| compound | symmetry | system | experiment | theory | remark | result |
|---|---|---|---|---|---|---|
| Mg-Y-Ru compound Mg2YRu2 | I4/mmm, no. 139 | - | - | PBEsol | - | magnetic moment 0.17 μB/atom |
| ordered RuNiGe0.5Si0.5 | P4mm, no. 99 | - | - | rev-vdW-DF2 | - | magnetic moment 0.24 μB/atom |
| Mg2PbSnSe4 (magnesium lead tin selenide) | P2/m, no. 10 | at the lattice parameters of Mg2PbSnS4 | - | M08-HX | - | computed smallest direct gap 2.701 eV |
| Fe-Pt-Mn-Ni compound FePtMnNi5 | P4/mmm, no. 123 | - | - | PBEsol | - | transverse speed of sound in a polycrystal 3.083 km/s; elastic Debye temperature 455.2 K |
| Pb2CdI6 (lead cadmium iodide) | P-31m, no. 162 | biaxial ε∥ = -2.25%, (0001) plane | - | PET-OMAD-S+D3(BJ) (machine-learned potential) | - | lowest optical phonon at the zone centre (negative if imaginary) 14.01 cm⁻¹ |
| Pd3In | P63/mmc | - | Pd3In (I4/mmm): formation enthalpy = -212.6 kJ/mol (powder, 320 K, liquid-tin solution calorimetry) | HSE06 | doubtful: it includes the strain energy of another functional's geometry | formation energy -0.62 eV/atom |
| ZrS3 (zirconium sulfide) | P2_1/m, no. 11 | uniaxial [010] strain of +3% | - | r²SCAN+D3(BJ) | - | lowest optical phonon at the zone centre (negative if imaginary) 82.28 cm⁻¹ |
| ScYN2 | P-3m1 | - | - | PBEsol0 | - | computed smallest direct gap 2.237 eV |